When Hf$_3$Fe [#223] is calculated with DFT-r2SCAN (remark: not the ground state), the V/N is 19.5 Å³/atom.
When La2RhCuB2N2 [P-4m2] is calculated with HSE12, the V/N is 13.7 Å³/atom.
We ran rev-vdW-DF2 on MoO$_3$ [#63] (biaxial ε$_∥$ = -1.6%, (100) plane) and found that its V/N is 12.3 Å³/atom. As measured, unstrained MoO3 (Pnma) has a volume of 12.68 Å³/atom (293 K, diffraction).
We ran SevenNet-0 (machine-learned potential) on MgZn$_5$SiO$_8$ [#71] and found that its V/N is 10.4 Å³/atom.
When Li4HF3 [Pm-3m] is calculated with WC, the V/N is 8.2 Å³/atom.
We ran DFT-PBEsol on Hf$_2$Pt$_6$C [#225] and found that its V/N is 15.2 Å³/atom.
We ran DFT-r2SCAN on RuIrNi$_3$Al$_5$ [#8] and found that its V/N is 13.5 Å³/atom.
When Nb$_6$V [#148] is calculated with MACE-MPA-0 (machine-learned potential), the V/N is 17.6 Å³/atom.
When B2AsBi [R3m] is calculated with revPBE0, the V/N is 17.0 Å³/atom.
When AuSn$_2$Sb$_3$ [#9] is calculated with DFT-PBEsol, the V/N is 33.3 Å³/atom.
We ran r2SCAN+D3(BJ) on CIn$_4$Cl$_6$O [#160] (pressurized to 1 GPa) and found that its V/N is 26.6 Å³/atom.
When MgTiAg$_4$ [#65] is calculated with HSE12, the V/N is 17.2 Å³/atom.
We ran WC on C11b MoGe$_2$ and found that its V/N is 14.9 Å³/atom. Experiment gives MoGe2 (Pnma) a volume of 15.65 Å³/atom (diffraction).
When F [#217] is calculated with DFT (LDA), the V/N is 15.5 Å³/atom.
When Ru$_2$Te [#194] is calculated with DFT-r2SCAN, the V/N is 17.7 Å³/atom.
When CaLaAgS$_2$Se [#63] is calculated with DFT-HSE06, the V/N is 25.3 Å³/atom.
We ran DFT-r2SCAN on Ga$_7$P$_2$Bi$_4$Sb [#160] and found that its V/N is 28.0 Å³/atom.
We ran SOGGA11 on WO3 [P-421m] (-0.8% uniaxial strain along [001]) and found that its V/N is 14.4 Å³/atom. In the lab, unstrained WO3 (P21/c) shows a volume of 13.22 Å³/atom (diffraction).
We ran DFT-r2SCAN on Al$_4$PAsSb$_2$ [#38] (pressurized to 1 GPa) and found that its V/N is 25.0 Å³/atom.
We ran DFT-PBEsol on TaMoCo$_5$Pt [#123] and found that its V/N is 12.0 Å³/atom.
We ran DFT-r2SCAN on Co3CuNi4 [Cm] (-3% biaxial strain in the (001) plane) and found that its V/N is 10.3 Å³/atom.
When Ga$_4$AlP$_5$ [#119] (pressurized to 1.5 GPa) is calculated with DFT-r2SCAN, the V/N is 20.0 Å³/atom.
We ran rigid-ion Morse (force field) on K2NiF4-type Ca$_2$GeO$_4$ (biaxial ε$_∥$ = -0.75%, (100) plane) and found that its V/N is 11.6 Å³/atom. In experiments on unstrained Ca2GeO4 (Pnma), the volume is 14.46 Å³/atom (295 K, diffraction).
When Hf2ZnAl [Amm2] is calculated with SOGGA, the V/N is 18.1 Å³/atom.